First-principles data

formula & space group & case & observed & functional & remark & result \\
\hline
chalcopyrite CdSnAs2 & - & - & formation enthalpy = -60.7 kJ/mol & SCAN & - & ΔE_f -0.1 eV per atom \\
Hg1 O4 S1 & Pmn2_1 & - & band gap = 4.13 eV (298 K, UV-Vis-NIR transmittance) & RPBE & it relaxed far from the starting structure & calculated E_gap 1.9 eV \\
Li2 Mo1 O4 & R-3 & - & - & PBE0 & - & calculated E_gap 6.9 eV \\
B6 Br1 K3 O10 & R3m & - & volume = 13.12 Å³/atom (296 K, diffraction) & r2SCAN+D3 & - & volume per atom 13 Å^3/atom \\
Bi5 Cs1 Ti3 & P6/mmm & - & - & BEEF-vdW, Reuss's bound, as under hydrostatic pressure & - & bulk modulus K 16 GPa \\
Br9 Cs3 Sb2 & P-3m1 & - & - & vdW-DF-cx & - & ΔE_f -1.2 eV per atom \\
B2 Co3 Y1 & P6/mmm & - & - & r2SCAN+rVV10 & - & cohesive energy 5.74 eV per atom \\
Heusler Ni2NbAl & - & - & a = 5.97 Å & BEEF-vdW & - & cell length a 6.013 Å \\
γ-Si3N4 & Fd-3m & - & Si3N4 (P63/m): volume = 10.40 Å³/atom (295 K, diffraction) & r2SCAN-L & - & volume per atom 8 Å^3/atom \\
Al1 Ca2 O6 Ta1 & P2_1/c & - & Ca(Al0.5Ta0.5)O3 (alloy, perovskite, P21/c): static permittivity = 20 (ceramic, microwave frequency) & revPBE & - & total (electronic + ionic) dielectric constant 26 \\
zincblende BP & F-43m & - & refractive index = 3 (at 632.8 nm, 298 K, Brewster angle) & BLYP & of the electrons alone, at long wavelengths & index of refraction 2.97; optical anisotropy Δn 0.000 \\
rock-salt CrN & Fm-3m & - & - & MS2 & - & elastic stiffness constant C33 632 GPa; elastic stiffness constant C44 156 GPa; elastic stiffness constant C66 156 GPa \\
CsDyCdSe3 & Cmcm & - & band gap = 2.57 eV (single crystal, (010) face) & rVV10 & 4f levels left out & calculated E_gap 1.8 eV \\
C2 K2 Mg1 O6 & R-3m & - & - & optB86b-vdW & - & elastic stiffness constant C33 63.8 GPa; elastic stiffness constant C44 8.7 GPa; elastic stiffness constant C66 60.1 GPa \\
B1 Ni3 & Pnma & - & formation enthalpy = -0.23 eV/atom (orthorhombic, 298 K) & PET-OMat (a learned potential that was trained on PBE), at its own relaxed structure and not DFT's & - & ΔE_f -0.3 eV per atom \\
B1 Pt2 & P6_3/mmc & - & - & vdW-DF3-opt2 & - & magnetic moment 0.0 μB/atom \\
alpha-BeH2 & Ibam & - & - & B3LYP & - & calculated direct band gap 7.79 eV \\
H1 K1 & Fm-3m & - & a = 5.7 Å (B1) & r2SCAN+D4 & - & cell length a 5.628 Å \\
iridarsenite (IrAs2) & - & - & a = 6.055, b = 6.072, c = 6.159 Å (powder, on the paper's own axes) & r2SCAN-L & - & cell length a 6.131 Å; b lattice parameter 6.140 Å; lattice parameter c 6.231 Å; lattice angle β 112.88 deg \\
rock-salt NaBr & Fm-3m & - & formation enthalpy = -86.73 kcal/mol (291 K) & r²SCAN & - & ΔE_f -1.8 eV per atom \\
antifluorite K2Se & - & cell and ions relaxed in r2SCAN+rVV10 & - & r2SCANh & - & calculated direct band gap 3.26 eV \\
rocksalt EuTe & Fm-3m & - & C44 = 16.3 GPa (single crystal, 77.6 K, ultrasonic velocities) & PBE0 & - & elastic stiffness constant C33 85.7 GPa; elastic stiffness constant C44 16.2 GPa; elastic stiffness constant C66 16.2 GPa \\
olivine Mg2SiO4 & - & - & volume = 10.34 Å³/atom (diffraction) & RPBE & - & volume per atom 11 Å^3/atom \\
o-TbMnO3 & - & - & ordered moment = 3.95 μB (for Mn, the largest moment in an elliptical cycloid, at 12 K, by neutron diffraction, on a powder) & revPBE+D3 & 4f moments left out & m_spin(Mn) 3.04 μ_B \\